DFT results

B2 ScRu (Pm-3m), external pressure of 4 GPa | PBEsol | lattice constant a 3.144 Å | density 7.803 g/cm³ | mean distance to the nearest neighbour 2.723 Å | shortest distance from Ru to its first shell of neighbours 2.723 Å | longest distance from Ru to its first shell of neighbours 2.723 Å | change in volume -2.394 %; vs measured: ScRu (B2, Pm-3m) at ambient pressure: density 7.4 g/cm³; ScRu (Pm-3m) at ambient pressure: a = 3.203 Å (experimental lattice constant quoted from earlier work)
ordered W0.75Mo0.25O3 (I4mm), under uniaxial strain of +1.6% in the [001] direction, other dimensions fixed | r2SCAN | energy relative to the unstrained cell 1.323 meV/atom | uniaxial stress, positive in tension 2.200 GPa
titanium bismuth oxide TiBiO3 (Pm-3m) | PBEsol | lowest optical phonon at the zone centre (negative if imaginary) -78.36 cm⁻¹
Pb-Sn compound PbSn (F222) | LDA | volume 28.7 Å³/atom
ordered Ba0.5Sr0.5TiO3 (P4/mmm), shear strain of +2.25% between the [110] and [001] directions | PBE (remark: doubtful) | hole mass (harmonic mean over directions) 1.207 m_e
GeSi2N4 (P21/m) | revPBE | theoretical smallest direct gap 3.959 eV
gadolinium yttrium nitride GdYN2 (P-6m2) | r2SCAN | largest spin moment on one atom 6.767 μB
WSi2 (tungsten disilicide) (Fm-3m) | PBE | density of states within about 0.2 eV of the Fermi level 0.778 states/eV per atom
strontium ruthenium hafnium oxide Sr2RuHfO6 (P4/mmm) | MACE-MPA-0 (machine-learned potential) | volume 13.5 Å³/atom
tantalum niobium telluride Ta2NbTe6 (Cm) | PBE+D3(BJ) | shortest distance from Nb to its first shell of neighbours 2.669 Å | longest distance from Nb to its first shell of neighbours 2.895 Å
AuFeTe2 (Cm), +4.5% uniaxial strain along [100] | PBEsol | density of states within about 0.4 eV of the Fermi level 0.925 states/eV per atom | largest spin moment on one atom 2.754 μB | energy relative to the unstrained cell 4.318 meV/atom | uniaxial stress, positive in tension 1.109 GPa
Ca-Ga compound CaGa5 (P-6m2) | LDA | formation energy -0.01 eV/atom
Ag2Ga2SSe3 (P3m1) | PBE+D3(BJ) | formation energy -0.07 eV/atom
vanadium hafnium tantalum carbide VHfTaC3 (P-3m1) | PET-OMat-S (machine-learned potential) | elastic constant C44 207.6 GPa
CdSrCrBiSe6 (F-43m) | PBE | formation energy -0.23 eV/atom
TiNb5C3N3 (Cm), -0.8% biaxial strain in the (010) plane | PET-MAD-S 1.6 (machine-learned potential) | volume 10.8 Å³/atom